First-principles data

Compound & Space group & System & Functional & Remark & Result & measured \\
\hline
InAlP2 & I-42d & - & LAK & - & formation energy per atom -0.6 eV per atom & - \\
Tl4PbTe3 & I4/mcm & - & HSE06+D3 & - & lattice parameter a 8.711 angstrom; lattice parameter c 12.891 angstrom & a = 8.84, c = 13.06 Å (tetragonal) \\
orthorhombic CsSCN & No. 62 & - & optB88-vdW & - & theoretical VBM–CBM gap 4.2 eV & - \\
cubic Cr3Si & No. 223 & - & r²SCANh & - & formation energy per atom 0.0 eV per atom & formation enthalpy = -138 kJ/mol (298 K) \\
monoclinic NbSe3 & No. 11 & - & B3LYP & it relaxed far from the starting structure & atomic volume 33 A^3/atom & volume = 21.24 Å³/atom (diffraction) \\
MoPt2-type VPt2 & Immm & - & r²SCAN+D4 & - & formation energy per atom -0.6 eV per atom & formation enthalpy = -111.6 kJ/mol, or -0.3856 eV/atom (direct synthesis calorimetry at 1473 K) \\
fluorite CdF2 & - & r2SCAN-optimized structure & r²SCAN with independent particles and HSE06's gap & - & ion-clamped dielectric constant 2.52 & electronic permittivity = 2.4 (fluorite) \\
cubic ZnCr2O4 & No. 227 & - & HSE06+D3 & - & theoretical minimum direct energy gap 4.62 eV & - \\
bowieite (Rh2S3) & - & - & r²SCANh & - & theoretical VBM–CBM gap 1.1 eV & band gap = 0.8 eV (300 K, thermal activation) \\
orthorhombic YFeO3 & Pnma & - & PBEsol+U, on the crystal relaxed again in that, with a U of 3.5 eV on Fe & the highest of several in any direction & ω_LO(Γ) 627 cm-1 & - \\
BiTeI & P3m1 & - & r²SCAN+rVV10, harmonic & without LO-TO splitting & ω_max(Γ) 153 cm-1 & highest zone-centre phonon = 150 cm⁻¹ (trigonal layered ambient-pressure phase, single crystal, polarised Raman spectroscopy) \\
wulfenite (PbMoO4) & I41/a & on the r2SCAN structure & B3LYP & - & theoretical VBM–CBM gap 4.2 eV & - \\
wurtzite ZnS & P63mc & - & revTPSS & - & formation energy per atom -0.7 eV per atom & ZnS (F-43m): formation enthalpy = -206 kJ/mol (298 K, thermochemical tables) \\
rock-salt NaF & Fm-3m & - & r²SCAN & - & lattice parameter a 4.594 angstrom & a = 4.629 Å (rock salt) \\
rock-salt LiI & - & - & vdW-DF2 & - & bulk modulus B_0 19 GPa & bulk modulus = 16.8 GPa (isothermal, static compression) \\
tetragonal Hf2Au & No. 139 & - & BEEF-vdW & - & atomic volume 21 A^3/atom & volume = 20.19 Å³/atom (diffraction) \\
CuB2O4 & I-42d & - & PBE & - & theoretical minimum direct energy gap 0.79 eV & band gap = 4.0 eV (tetragonal, single crystal, optical absorption) \\
Bi3(TeO6)(BO3) & P63 & on the r2SCAN structure & r²SCAN0 & - & theoretical VBM–CBM gap 5.0 eV & - \\
monoclinic Ba2B6O9(OH)4 & No. 4 & - & r²SCAN0 & - & formation energy per atom -2.5 eV per atom & - \\
YNiSi3 & Cmmm & - & BEEF-vdW & - & v_L 7.07 km/s; shear-wave speed 4.27 km/s; Debye characteristic temperature 552 K & Debye temperature = 466 K (orthorhombic Cmmm, single crystal, calorimetric, thermal relaxation calorimetry) \\
Ti2AlC MAX phase & No. 194 & - & LAK & - & formation energy per atom -0.7 eV per atom & - \\
lacunar spinel GaNb4S8 & - & - & PBEsol & - & lattice parameter a 9.918 angstrom & a = 10.02 Å (X-ray diffraction) \\
Pb5Ge3O11 & P3 & - & revPBE+D3 & D3 may have made this false & theoretical minimum direct energy gap 2.56 eV & band gap = 3.2 eV (single crystal, approximate) \\
orthorhombic PbVO2(SeO3)F & No. 61 & - & vdW-DF-cx & - & lattice parameter a 8.140 angstrom; unit-cell edge length b 12.912 angstrom; lattice parameter c 9.800 angstrom & a = 8.147, b = 13.026, c = 9.812 Å (293 K, diffraction, on the paper's own axes) \\
chalcopyrite ZnGeP2 & I-42d & - & HSE06 & - & bulk modulus B_0 83 GPa & bulk modulus = 79 GPa (energy-dispersive x-ray diffraction in a diamond anvil cell) \\
orthorhombic GdScO3 & No. 62 & - & optB86b-vdW & - & spin moment per Gd atom 6.79 μ_B & - \\
antifluorite Li2O & - & - & vdW-DF2 & - & elastic stiffness coefficient c33 204 GPa; elastic stiffness coefficient c44 56.8 GPa; elastic stiffness coefficient c66 56.8 GPa & C44 = 59 GPa (300 K, inelastic neutron scattering) \\
stannite-type Cu2ZnSnSe4 & - & - & PBE0 & - & theoretical VBM–CBM gap 1.3 eV & Cu2ZnSnSe4 (kesterite, I-4): band gap = 1.05 eV (300 K, direct) \\
tetragonal BaNd2ZnO5 & No. 140 & - & r²SCAN0 & 4f levels left out & theoretical minimum direct energy gap 5.83 eV & - \\
monoclinic MoO2 & - & - & HSE06 & - & lattice parameter a 5.530 angstrom; unit-cell edge length b 4.850 angstrom; lattice parameter c 5.619 angstrom; lattice parameter β 119.73 ° & a = 5.618, b = 4.867, c = 5.637 Å (monoclinic, powder XRD, on the paper's own axes) \\
tetragonal Ba2Cu3O4Cl2 & No. 139 & - & revPBE+D3 & - & formation energy per atom -1.4 eV per atom & - \\
lawrencite (FeCl2) & - & - & revPBE & it relaxed far from the starting structure & lattice parameter a 3.596 angstrom; lattice parameter c 24.042 angstrom & a = 3.579 Å (CdCl2 type) \\